Computed values

Within DFT-HSE06, Sr2AgGa (space group #11) is found to have a density of states within about 0.4 eV of the Fermi level of 0.567 states/eV per atom. The (110) surface of Hf5C4N (space group C2/m) (12.3 Å film) was studied in DFT-PBEsol, where its calculated band gap equals 0.00 eV. A neutral Ag-on-Mg antisite (site 2 of 2) in Mg2Ag3Cd3 (space group P-6m2) (24-atom cell) was studied in DFT-r2SCAN, where its mean outward shift of the defect site's first shell of neighbours equals -0.011 Å and its largest shift of a host atom equals 0.040 Å. Experiment gives undoped Ba3V2O8 (R-3m) a band gap of 3.8 eV (powder, diffuse reflectance). Within SOGGA, Te at the vanadium position (Te_{V}) in gurimite (Ba3V2O8) (dopant: Te, 25%) (remark: doubtful: the cells may differ in a second way, such as a distortion that only some of them made, so their differences needn't come from the stated change) is found to have a calculated widest gap near the Fermi level of 1.429 eV and a calculated gap between filled and empty levels of 0.000 eV. Within SG4, a (110) slab of ScRhCuAl (space group #216) (d_slab = 10.9 Å) is found to have a density of states within about 0.2 eV of the Fermi level of 0.611 states/eV per atom. Within DFT-PBEsol, a (11-20) slab of La2BiS (space group #166) (d_slab = 10.9 Å) is found to have a density of states within about 0.2 eV of the Fermi level of 0.426 states/eV per atom. ordered In0.75Ga0.25Sb (space group #42) was studied in DFT-r2SCAN, where its volume equals 33.5 Å³ per atom. Zn substituting for Al (next to 6 Al, 3 Ta and 3 Ti) in Ti3Ta2Al2C3 (space group R3m) (1 in 8) was studied in DFT-r2SCAN, where its density of states within about 0.4 eV of the Fermi level equals 0.333 states/eV per atom.